With BEEF-vdW, we obtain for 2H-NbS2 (P6_3/mmc) (+1.2% isotropic strain within the (0001) plane) (remark: without LO-TO splitting) a top optical phonon of 374 cm-1. Experiment gives unstrained NbS2 (3-layer polytype, R3m) a highest zone-centre phonon of 450 cm⁻¹ (Raman spectroscopy).